Computed values

crystal & space group & system & theory & cell volume per atom [Å³/atom] & lab value \\
\hline
Sn2CSi5 & Cmm2 & at 3 GPa & r2SCAN & 20 & - \\
LiCl & F-43m & - & PBEsol & 20 & LiCl (Fm-3m): volume 17.00 Å³/atom (diffraction) \\
CsReN2F2 & C2/c & -1% uniaxial strain along [100] & PET-OMat-S+D3(BJ) (machine-learned potential) & 19 & - \\
VGa2 & P6422 & - & MACE-MPA-0 (machine-learned potential) & 15 & - \\
Ba2CoMoO6 & P4/mmm & - & MACE-MPA-0 (machine-learned potential) & 14 & Ba2CoMoO6 (Fm-3m): volume 13.22 Å³/atom (diffraction) \\
NiCuAl & F-43m & - & PBE & 14 & - \\
ScBN2 & P3m1 & - & SevenNet-l3i5 (machine-learned potential) & 10 & - \\
Ga2AlAs3 & I-4m2 & +2% uniaxial strain along [110] & SevenNet-l3i5+D3(BJ) (machine-learned potential) & 23 & - \\